DFT results

Within DFT (LDA), Na2PtO2 in Immm is found to have an electron band mass of 0.86 mₑ. Within DFT (PBE), AgAuCu<sub>3</sub>Al<sub>5</sub> in #8 (-1% biaxial strain parallel to (100)) is found to have a mean atomic volume of 15.4 Å3/atom. β-cobalt metal was studied in DFT (r2SCAN), where its magnetization M equals 1.82 μ_B/atom. As measured, it has a saturation moment per atom of 1.7 μB (close-packed cubic). MnP-type NiSi in Pnma was studied in PET-OMAD-S (machine-learned potential), where its lowest zone-centre optic mode frequency (negative when imaginary) equals 154.3 cm-1. aluminium nitride ([11-20] axis strained by +2%, remaining dimensions unchanged) was studied in HSE06@PBE, where its calculated direct gap E<sub>g</sub>,dir equals 5.147 eV. When unstrained AlN (adamantine, P63mc) is measured, the band gap is 6.2 eV (300 K). Within DFT (PBE), lithium metaniobate in #12 is found to have an enthalpy of formation of -2.58 eV atom⁻¹. In the lab, LiNbO3 (R3c) shows a formation enthalpy of -1338 kJ/mol. Within PBE+U, ordered Hf<sub>0.4</sub>Ti<sub>0.6</sub>O<sub>2</sub> in #166 (pressurized to 5 GPa) is found to have a calculated band gap of 2.29 eV. Within DFT (PBEsol), ordered Al<sub>0.5</sub>Ga<sub>0.5</sub>P<sub>0.5</sub>As<sub>0.25</sub>Sb<sub>0.25</sub> in #8 (-1.5% biaxial (100) strain at constant perpendicular cell length) is found to have a calculated band gap of 0.52 eV. Within DFT (PBEsol), ordered Sn<sub>0.25</sub>Si<sub>0.75</sub>O<sub>2</sub> in #5 is found to have a VRH shear modulus G of 22.55 GPa and a modulus of elasticity (Hill average) of 38.71 GPa. Within WC, ZrCo<sub>2</sub> in #227 (using the TiCo<sub>2</sub> cell parameters) is found to have a D(E<sub>F</sub>) of 1.069 states/eV per atom. Within SevenNet-0 (machine-learned potential), ordered Mg<sub>0.5</sub>Zn<sub>0.5</sub>Si<sub>2</sub>O<sub>5</sub> in #38 is found to have an enthalpy of formation of -2.43 eV atom⁻¹. LaCu<sub>2</sub> in #191 was studied in MACE-MPA-0 (machine-learned potential), where its mean atomic volume equals 21.1 Å3/atom. When LaCu2 (P6/mmm) is measured, the volume is 20.81 Å³/atom (diffraction). Within DFT (PBE), SnSi7C8 in R3m (+3% biaxial strain in the (0001) plane) is found to have a hole effective mass (harmonic mean over directions) of 0.640 mₑ, an E<sub>strained</sub> − E<sub>unstrained</sub> of 30.07 meV/atom and a mean in-plane stress (negative in compression) of 13.60 GPa. Li<sub>6</sub>NbAsO<sub>8</sub> in #3 was studied in PBE0@PBE, where its calculated band gap equals 5.86 eV. Within DFT (LDA), InBPAs in #156 is found to have a C33 of 247.3 GPa and a C44 of 41.22 GPa. TaW2O8 in Amm2 (+1.6% uniaxial strain along [010], other dimensions held) was studied in DFT (PBE), where its DOS within ~0.4 eV of E<sub>F</sub> equals 0.193 states/eV per atom. AuIn<sub>3</sub> in #223 (using the AuTl<sub>3</sub> cell parameters) was studied in optB88-vdW, where its DOS within ~0.2 eV of E<sub>F</sub> equals 0.392 states/eV per atom. Within DFT (LDA), tin(IV) oxide in #227 is found to have a density ρ of 2.950 g/cm³, an avg. NN distance r<sub>NN</sub> of 1.903 Å, an a-axis length of 8.788 Å and an average Sn-site bond length (4 nearest neighbors) of 1.903 Å. As measured, SnO2 (P42/mnm) has a density of 6.95 g/cm³ (298 K). Cs2FeCdSi6N6 in Fm-3m was studied in MACE-MPA-0 (machine-learned potential) (remark: without LO-TO splitting), where its highest optical phonon frequency at Γ equals 1129 cm-1. Within DFT (r2SCAN), CrTiCN in #8 (+3.6% shear deformation between [001] and [010]) is found to have a magnetization M of 0.00 μ_B/atom. Within DFT (LDA), B2 CdAg is found to have a mean atomic volume of 17.5 Å3/atom. In experiments on CdAg (Pm-3m), the volume is 18.46 Å³/atom (diffraction). Within PBE+D3(BJ), hafnium(IV) telluride in #164 is found to have a density ρ of 8.407 g/cm³, an avg. NN distance r<sub>NN</sub> of 2.870 Å, an a-axis length of 3.883 Å, a c of 6.561 Å and an average Te-site bond length (3 nearest neighbors) of 2.870 Å. Measurements on it find a = 3.951, c = 6.659 Å (CdI2 type). ordered PdNiSn<sub>0.5</sub>Si<sub>1.5</sub> in #6 was studied in DFT (PBE), where its calculated band gap equals 0.00 eV. ordered Mg<sub>0.2</sub>Hg<sub>0.8</sub>S in #160 was studied in DFT (PBE), where its enthalpy of formation equals -0.37 eV atom⁻¹.